Computed values

Task: estimate the hybrid DFT (HSE06) result for CaHOBr (P6₃mc) (remark: without LO-TO splitting).
Answer: ω_max(Γ) 3780 cm⁻¹

Task: estimate the rVV10 result for TeSe₂ (C2/m) (+2% uniaxial deformation along [001]) (remark: without LO-TO splitting).
Answer: ω_max(Γ) 169 cm⁻¹

Task: estimate the PET-MAD-S 1.6 (machine-learned potential) result for Sc4As3Se (Cmmm) (remark: without LO-TO splitting).
Answer: ω_max(Γ) 253 cm⁻¹

Task: estimate the optPBE-vdW result for EuOH (R-3m) (-4.5% biaxial strain in the (0001) plane) (remark: without LO-TO splitting).
Answer: ω_max(Γ) 953 cm⁻¹

Q: What does PET-OMat-S (machine-learned potential) give for Y2Sc3In2N7 (R3m) (-1.5% biaxial strain in the (0001) plane) (remark: without LO-TO splitting)?
A: The ω_max(Γ) is 612 cm⁻¹.

Task: estimate the DFT (r2SCAN) result for GdNbO4 (I41/amd) (remark: without LO-TO splitting).
Answer: ω_max(Γ) 899 cm⁻¹

Q: What does DFT-PBEsol give for cubic antiperovskite Ca₃SnO (biaxially strained by +2.25% in the (110) plane, cell otherwise fixed) (remark: without LO-TO splitting)?
A: The ω_max(Γ) is 280 cm⁻¹.

Task: estimate the DFT-PBEsol result for Ag₃In₂GaTe₆ (C2) (remark: without LO-TO splitting).
Answer: ω_max(Γ) 200 cm⁻¹

Task: estimate the DFT-PBEsol result for Pd4Zn2AgSn (P4/mmm) (remark: without LO-TO splitting).
Answer: ω_max(Γ) 207 cm⁻¹

Q: What does DFT (r2SCAN) give for Hg₃SSe₂ (I-4m2) (remark: without LO-TO splitting)?
A: The ω_max(Γ) is 227 cm⁻¹.

Task: estimate the HISS result for CuAgZnGeS₄ (I-4) (remark: without LO-TO splitting).
Answer: ω_max(Γ) 399 cm⁻¹

Q: What does DFT (LDA) give for BaGa₃Al (I4mm) (remark: without LO-TO splitting)?
A: The ω_max(Γ) is 293 cm⁻¹.

Task: estimate the GAM result for HfPt₂Cu (P4/mmm) (remark: without LO-TO splitting).
Answer: ω_max(Γ) 190 cm⁻¹

Measurements on unstrained GeBi2Te4 (R-3m) find a highest zone-centre phonon of 159.8 cm⁻¹ (single crystal, 4 K, Raman scattering).
Task: estimate the r²SCAN+rVV10 result for GeBi2Te4 (R-3m) (-3.6% uniaxial strain along [1-100], other dimensions held) (remark: without LO-TO splitting).
Answer: ω_max(Γ) 160 cm⁻¹

Q: What does hybrid DFT (HSE06) give for Ca₂LaRuO₆ (P-1) (remark: not the ground state; without LO-TO splitting)?
A: The ω_max(Γ) is 742 cm⁻¹.

Q: What does PET-OMAD-S (machine-learned potential) give for Cd₃MgS₃Te (P3m1) (remark: without LO-TO splitting)?
A: The ω_max(Γ) is 342 cm⁻¹.